First-principles data

rSCAN gives CsCl-type AgLa (Pm-3m) a cell volume per atom of 27.7 Å³/atom. When it is measured, the volume is 26.58 Å³/atom (diffraction).
PBEsol predicts that Föppl-structure LiO has a cell volume per atom of 8.0 Å³/atom. When it is measured, the volume is 8.47 Å³/atom (diffraction).